Calculated properties

rev-vdW-DF2 run on CoNiPI in P3m1, No. 156 finished: calculated bandgap = 0.00 eV
HSE06@PBE run on InTe, atomically thin sheet finished: ionisation energy = 5.79 eV
DFT-PBE run on Pt10AuAlP2 in Pmmm, No. 47 finished: volume = 15.6 Å^3/atom
DFT-PBEsol run on fcc Fe (remark: not the ground state; doubtful) finished: incompressibility = 299 GPa [expt.: bulk modulus = 127 GPa (fcc, zero-pressure term of linear pressure fit, synchrotron X-ray diffraction)]
PET-OMAD-S (machine-learned potential) run on SnO, atomically thin sheet, +4% biaxial strain in its plane (remark: without LO-TO splitting) finished: maximum zone-center phonon frequency (no LO-TO splitting) = 432 cm⁻¹
PET-OMat-S (machine-learned potential) run on MgCo6Si6 in P6/mmm, No. 191 finished: volume = 11.9 Å^3/atom
DFT (r2SCAN) run on ZrTiSiGe in Pmm2, No. 25 finished: average DOS within approximately ±0.2 eV of the Fermi level = 0.428 states/eV per atom
GFN1-xTB (tight binding) run on Co2NiSi6 in Immm, at 5 GPa finished: volume = 13.5 Å^3/atom
DFT-PBEsol run on B2 TaRu in Pm-3m, No. 221 finished: volume = 15.5 Å^3/atom [expt.: volume = 16.19 Å³/atom (diffraction)]
HSE06@PBE run on InAlS3 in R32 finished: calculated lowest direct bandgap = 2.756 eV
DFT (r2SCAN) run on CuCdSe2 in R3m finished: formation energy from the elements = -0.39 eV/atom
DFT-PBEsol run on TiSiO4 in Cmmm, No. 65, +1.5% biaxial strain in the (001) plane, other dimensions held (remark: doubtful) finished: direction-averaged optical dielectric constant = 5.805
AM05 run on KLaZr2Se6 in P4/mmm, No. 123 finished: calculated bandgap = 0.00 eV
HSE06@PBE run on BiInSe3, sheet, +2.4% uniaxial strain in its plane, at right angles to a shortest lattice vector finished: EA = 4.88 eV
optB88-vdW run on ordered Sn0.5Si0.5Pb2 in P3m1, No. 156, at 4.5 GPa finished: average DOS within approximately ±0.4 eV of the Fermi level = 0.227 states/eV per atom
DFT-PBE run on BaCaHf2O6 in Fm-3m finished: D_calc = 7.312 g/cm^3, mean nearest-neighbour (NN) spacing = 2.248 angstrom, unit-cell edge length a = 8.304 angstrom, mean distance between the hafnium site and the 6 closest atoms = 2.076 angstrom
PBE+rVV10L run on gamma-TiH in P42/mmc finished: average DOS within approximately ±0.2 eV of the Fermi level = 0.567 states/eV per atom
DFT-PBEsol run on Pt2ZnCoO4 in P2/m, No. 10, -2% biaxial strain in the (100) plane finished: unit-cell edge length a = 5.092 angstrom, lattice parameter b = 2.769 angstrom, unit-cell edge length c = 6.113 angstrom, D_calc = 11.51 g/cm^3, mean nearest-neighbour (NN) spacing = 1.904 angstrom, shortest Co nearest-neighbour distance = 1.865 angstrom
WC run on fluorite-type CoSi2 in Fm-3m, +1% biaxial strain in the (001) plane finished: calculated bandgap = 0.00 eV
DFT (LDA) run on HfGeO4 in P-4m2, No. 115 (remark: doubtful: it includes the strain energy of another functional's geometry) finished: formation energy from the elements = -2.74 eV/atom
DFT-PBEsol run on Cd2MgSe3 in I-4m2, No. 119 finished: calculated bandgap = 1.08 eV
LAK run on InGaAlN3 in P3m1, No. 156 finished: calculated bandgap = 1.54 eV
MACE-MPA-0 (machine-learned potential) run on Zr3MoN2 in Imm2, No. 44 finished: volume = 15.3 Å^3/atom
PBEsol+D3 run on rock-salt SiC in Fm-3m (remark: without LO-TO splitting) finished: maximum zone-center phonon frequency (no LO-TO splitting) = 430 cm⁻¹ [expt.: SiC (3-layer polytype, F-43m): highest zone-centre phonon = 795 cm⁻¹ (Raman)]